Simulation summary

- Na2PdBr6 (space group P-31m): rev-vdW-DF2 ρ 4.19 g cm⁻³, E$_{hull}$ (compound itself excluded from the hull) 123 meV/atom
- NbO$_{2}$Br (space group #11): HSE06+D3 mean atomic volume 16.8 Å³/atom
- PdAuAl$_{4}$ (space group #123), wavelength: 633, thickness: 10: GGA-PBE colour coordinate b* -3, CIELAB chroma 36, flat-surface absorptance averaged over the solar spectrum 26 %, luminous transmittance in daylight (10 nm film) 60 %, bandwidth of hyperbolic dispersion 0.00 eV, reflectivity difference ΔR between polarisations at λ = 633 nm 0 points
- rhombohedral Mg₂CoMoO₆ (space group R3): PBEsol, harmonic PBEsol frequency of the lowest zone-center optical mode (imaginary given as negative) 163 cm^-1, GGA-PBEsol frequency of the top Gamma-point phonon excluding the LO shift 697 cm^-1, PBEsol-calculated frequency of the lowest-lying cell-doubling phonon (negative for an unstable mode) 108 cm^-1, GGA-PBEsol frequency of the leading phonon instability (negative, 0 if absent) 0 cm^-1, maximum lattice vibrational frequency at the PBEsol level 702 cm^-1, average phonon frequency (PBEsol) 354 cm^-1
- NiBi$_{6}$Br (space group #8): r2SCAN+rVV10 spin polarization of the current (negative for minority spin) 0.0 %, square root of the Fermi-surface average of v_F² 4.54 10⁵ m/s, lowest plasma frequency ω$_{p}$ along any direction 0.92 eV, product of bulk resistivity and electron mean free path 46.0 10⁻¹⁶ Ω m², ρλ along the best axis 18.2 10⁻¹⁶ Ω m², resistivity × electron MFP, worst axis 234.7 10⁻¹⁶ Ω m²
- LiCdGaF6 (space group P-31c): r²SCAN ρ 4.95 g cm⁻³, E$_{hull}$ (compound itself excluded from the hull) 44 meV/atom, crystal binding energy relative to isolated atoms 4.01 eV per atom
- Na$_{2}$HgPb (space group #225): r2SCAN+rVV10 ρ 7.54 g cm⁻³, E$_{hull}$ (compound itself excluded from the hull) 92 meV/atom, crystal binding energy relative to isolated atoms 1.68 eV per atom, density of states at the Fermi energy 0.51 per eV per atom
- Heusler Cu$_{2}$TiAl: r²SCAN magnetic moment 0.00 μB/atom
- HfZrCu (space group #46): r2SCAN with the coupling to phonons electronic heat capacity coefficient γ$_{el}$ (r2SCAN functional) 21.56 mJ/(mol K²)
- LiYMgBr$_{6}$ (space group #149): r2SCAN+rVV10 ρ 3.93 g cm⁻³, E$_{hull}$ (compound itself excluded from the hull) 0 meV/atom, crystal binding energy relative to isolated atoms 3.76 eV per atom
- Rh$_{6}$SnBiAs$_{3}$ (space group #187): the learned potential PET-MAD, at its own relaxed structure and not DFT's MLIP-relaxed volume 16.38 Å³/atom, formation energy from geometry optimization with a machine learning interatomic potential alone -0.417 eV per atom, ML-predicted energy above hull at the ML-relaxed geometry 74 meV/atom
- ScMoB$_{2}$ (space group #62): r²SCAN ΔH$_{f}$ -0.58 eV per atom
- Ca$_{2}$N (space group #164): r²SCAN intrinsic (phonon-limited) resistivity along the easy transport direction at 300 K 5.92 μΩ cm, ratio of the largest to the smallest principal resistivity 21.63, phonon-limited resistivity at 77 K from the Ziman formula (r2SCAN) 0.76 μΩ cm, temperature coefficient of the phonon-limited resistivity at 300 K in r2SCAN 0.41 % per K, Drude relaxation time at 300 K (r2SCAN) 68.5 fs, r2SCAN plasma frequency 2.87 eV; vs expt.: Ca2N (R-3m): plasma energy 2.78 eV (Drude-Lorentz fit to reflectivity)
- ScCo$_{2}$Zn$_{3}$ (space group #191), no spin: r²SCAN ΔH$_{f}$ -0.07 eV per atom
- Ba$_{3}$Pd$_{2}$ZnP$_{3}$ (space group #189): r²SCAN spin polarization of the current (negative for minority spin) 0.0 %, lowest plasma frequency ω$_{p}$ along any direction 0.47 eV, largest plasma energy ħω_p along any direction 3.60 eV, product of bulk resistivity and electron mean free path 35.9 10⁻¹⁶ Ω m², ρλ along the best axis 24.2 10⁻¹⁶ Ω m², square root of the Fermi-surface average of v_F² 5.99 10⁵ m/s
- Ba(N$_{3}$)I (space group #139): r²SCAN magnetic moment 0.00 μB/atom